First-principles data

We ran r²SCAN on a two-dimensional (2D) nanosheet of HfMoS4 (+2.25% biaxial strain in its plane) and found that its electron affinity is 6.35 eV.
When PdPtS2 (Pmmm) (Pmmm order with 33% unlike pairs) is calculated with GGA-PBE, the volume is 19.2 Å³ per atom.
We ran RPBE+D3 on Ga2AlP3 (P6_3mc) and found that its calculated smallest direct gap is 1.665 eV.
When Li2CdZnP2 (R3m) (-4.5% uniaxial strain along [1-100]) is calculated with PET-OMat-S (machine-learned potential), the energy relative to the unstrained cell is 12.34 meV/atom and the uniaxial stress, positive in tension is -5.067 GPa.
We ran GGA-PBEsol on Ga5BP6 (P3m1) and found that its hole mass (harmonic mean over directions) is 0.221 m_e.
We ran GGA-PBE on HfZr2TiO8 (Pmm2) and found that its hole mass (harmonic mean over directions) is 1.502 m_e.
When PbAl2ZrO6 (Imm2) (-4.5% biaxial strain in the (010) plane) is calculated with GLLB-SC, the calculated smallest direct gap is 4.996 eV.
We ran GGA-PBE on LaPt (Cmcm) and found that its density of states within about 0.2 eV of the Fermi level is 0.707 states/eV per atom and its mean Fermi velocity is 5.490 10⁵ m/s.
We ran GGA-PBE on strontium nitride bromide (Sr2NBr) (R-3m) and found that its energy of formation is -1.33 eV per atom.
When LaYH6O6 (P-6) (-1.2% biaxial strain in the (0001) plane) is calculated with GGA-PBE, the hole mass (harmonic mean over directions) is 1.026 m_e.
When Mg5ZnO6 (C2/m) (-2.4% biaxial strain in the (001) plane) is calculated with GGA-PBEsol, the volume is 9.1 Å³ per atom.
When InAl6P2Sb5 (R3m) is calculated with LDA, the energy of formation is -0.23 eV per atom.
We ran PET-MAD-S 1.6 (machine-learned potential) on PbZnSSe (Pmm2) and found that its volume is 28.3 Å³ per atom.
We ran HSE06@PBE on GeSi3 (P2/m) (+1% uniaxial strain along [100]) and found that its calculated band gap is 0.76 eV.
When a two-dimensional (2D) nanosheet of molybdenum diselenide (MoSe2) (+2.4% uniaxial strain in its plane, at right angles to a shortest lattice vector) is calculated with LDA, the mean electron mass is 0.53 electron masses.
We ran SCAN on BaPbF6 (R-3m) and found that its calculated band gap is 3.57 eV.
We ran GGA-PBE on Mg2TeS (P-4m2) and found that its calculated smallest direct gap is 1.744 eV.
We ran GGA-PBEsol on SrRuO3 (Pnma) (-2% uniaxial strain along [001]) and found that its density of states within about 0.4 eV of the Fermi level is 0.832 states/eV per atom, its energy relative to the unstrained cell is 2.337 meV/atom and its uniaxial stress, positive in tension is -3.093 GPa.
When CsRbCa2I6 (P4/mmm) is calculated with GGA-PBE (remark: doubtful), the hole mass (harmonic mean over directions) is 1.032 m_e.
When Fe2NiPtB4 (Pm) (-2% biaxial strain in the (001) plane) is calculated with GGA-PBEsol, the density of states within about 0.2 eV of the Fermi level is 0.392 states/eV per atom, the spin polarisation near the Fermi level is -38.44 %, the largest spin moment on one atom is 0.738 μB, the energy relative to the unstrained cell is 6.558 meV/atom and the mean in-plane stress, positive in tension is -6.441 GPa.
We ran optB88-vdW on Al2GeSiO7 (Cm) (remark: doubtful) and found that its hole mass (harmonic mean over directions) is 1.918 m_e.
When YRu3Si2 (P6/mmm) (on the lattice of YRu3Al2) is calculated with GGA-PBEsol, the density of states within about 0.2 eV of the Fermi level is 1.014 states/eV per atom and the largest spin moment on one atom is 0.001 μB.
We ran GGA-PBE on a two-dimensional (2D) nanosheet of vanadium diselenide (VSe2) (on the lattice of VS2) and found that its lowest optical phonon at the zone centre (negative if imaginary) is 141.3 cm⁻¹.
When SiO2 (I41/amd) is calculated with SevenNet-0+D3(BJ) (machine-learned potential), the volume is 8.6 Å³ per atom. Experiment gives SiO2 (P3221) a volume of 13.03 Å³/atom (diffraction).